Calculated properties

Task: estimate the HSE06 result for Na6AsBi (space group P-6m2).
Answer: calculated smallest valence-to-conduction band gap at the same k-point 0.217 eV

Q: What does HSE06@PBE give for rocksalt barium selenide (space group Fm3̄m) (+1.5% (001) biaxial strain, out-of-plane dimension fixed)?
A: The calculated smallest valence-to-conduction band gap at the same k-point is 3.008 eV.
Experimentally, unstrained BaSe (NaCl structure, Fm-3m) has a smallest direct gap of 3.66 eV (2 K, at X).

Q: What does GW (G0W0 from PBE) give for SnTiS₄ (space group P3m1) (same cell size and shape as SnGeS₄)?
A: The calculated smallest valence-to-conduction band gap at the same k-point is 1.614 eV.

Task: estimate the GW (G0W0 from PBE) result for Hf2S3Se (space group P3m1) (+3.38% shear strain between [0001] and [11-20]).
Answer: calculated smallest valence-to-conduction band gap at the same k-point 2.300 eV

Q: What does PBE0@PBE give for In₂AlP₃ (space group I4̄m2)?
A: The calculated smallest valence-to-conduction band gap at the same k-point is 2.567 eV.

Q: What does PBE+D2 give for In₃GaAl₂N₆ (space group Cm) (biaxially strained by +2.4% in the (001) plane)?
A: The calculated smallest valence-to-conduction band gap at the same k-point is 0.928 eV.

Task: estimate the GLLB-SC result for KO₃Cl (space group Pnma) (sheared by +2.25% between the [001] and [100] axes).
Answer: calculated smallest valence-to-conduction band gap at the same k-point 8.709 eV
Experimentally, unstrained KO3Cl (P21/m) has a band gap of 8.0 eV (reflection and photoemission yield spectra).

Q: What does PBE give for LaBiAl₂O₆ (space group R32)?
A: The calculated smallest valence-to-conduction band gap at the same k-point is 2.881 eV.

Task: estimate the HSE06 result for TlScS₂ (space group P6₃/mmc) (+2% (0001) biaxial strain, out-of-plane dimension fixed).
Answer: calculated smallest valence-to-conduction band gap at the same k-point 2.527 eV

Q: What does PBE0 give for LaScAl₂O₆ (space group Imm2) (under 4.5 GPa)?
A: The calculated smallest valence-to-conduction band gap at the same k-point is 6.255 eV.

Task: estimate the GLLB-SC result for AgGaSeS (space group I212121).
Answer: calculated smallest valence-to-conduction band gap at the same k-point 1.765 eV
Experimentally, AgGaSeS (alloy, I-42d) has a band gap of 2.33 eV (nanostructure, UV-vis absorption edge extrapolation).

Task: estimate the HSE06 result for tetragonal BaTiO3 (space group P4mm) (+1% uniaxial strain along [100], other dimensions held).
Answer: calculated smallest valence-to-conduction band gap at the same k-point 3.637 eV
When unstrained BaTiO3 (tetragonal, P4mm) is measured, the smallest direct gap is 3.13 eV (single crystal, 298 K, from k^2 extrapolation, optical absorption edge).

Q: What does AM05 give for gamma-silicon nitride (sheared by +5.4% between the [001] and [110] axes)?
A: The calculated smallest valence-to-conduction band gap at the same k-point is 2.455 eV.
As measured, unstrained Si3N4 (c (cubic), Fd-3m) has a band gap of 4.8 eV.

Task: estimate the HSE06 result for a sheet of ThTe2I2.
Answer: calculated smallest valence-to-conduction band gap at the same k-point 2.254 eV

Q: What does GLLB-SC give for CdHgBr₄ (space group C2/m) (same cell size and shape as CdHgCl₄)?
A: The calculated smallest valence-to-conduction band gap at the same k-point is 3.235 eV.

Q: What does HSE06@PBE give for tantalum(V) oxide (space group Cmmm) (under uniaxial strain of +2% in the [010] direction)?
A: The calculated smallest valence-to-conduction band gap at the same k-point is 4.611 eV.
As measured, unstrained Ta2O5 (Amm2) has a band gap of 4.0 eV (powder, diffuse reflectance).

Q: What does revTPSS give for zirconium oxide (space group Pca2₁) ([010] axis strained by +3%, remaining dimensions unchanged)?
A: The calculated smallest valence-to-conduction band gap at the same k-point is 4.058 eV.
Measurements on unstrained ZrO2 (monoclinic, P21/c) find a smallest direct gap of 5.3 eV (electron energy loss spectroscopy).

Task: estimate the PBE result for ScCu₂InO₄ (space group C2/m).
Answer: calculated smallest valence-to-conduction band gap at the same k-point 1.144 eV

Q: What does GFN1-xTB (tight binding) give for InB5N6 (space group P-62m) (at 2 GPa)?
A: The calculated smallest valence-to-conduction band gap at the same k-point is 1.624 eV.

Task: estimate the PBE0 result for boron phosphate (space group P3₂21) (under 15 GPa).
Answer: calculated smallest valence-to-conduction band gap at the same k-point 10.86 eV

Task: estimate the GW (G0W0 from PBE) result for rhombohedral boron nitride.
Answer: calculated smallest valence-to-conduction band gap at the same k-point 6.409 eV
In the lab, BN (hexagonal (h-BN), P63/mmc) shows a smallest direct gap of 6.45 eV (film, doped, 300 K, photocurrent excitation spectroscopy).

Task: estimate the LDA result for AlGaB4N6 (space group Pm).
Answer: calculated smallest valence-to-conduction band gap at the same k-point 2.928 eV

Task: estimate the HSE06@PBE result for InGa₂AlO₆ (space group Cm) (under uniaxial strain of +1% in the [010] direction).
Answer: calculated smallest valence-to-conduction band gap at the same k-point 4.031 eV

Task: estimate the GW (G0W0 from PBE) result for PtH4 (space group I41md) (+2% biaxial strain in the (001) plane, other dimensions held).
Answer: calculated smallest valence-to-conduction band gap at the same k-point 4.096 eV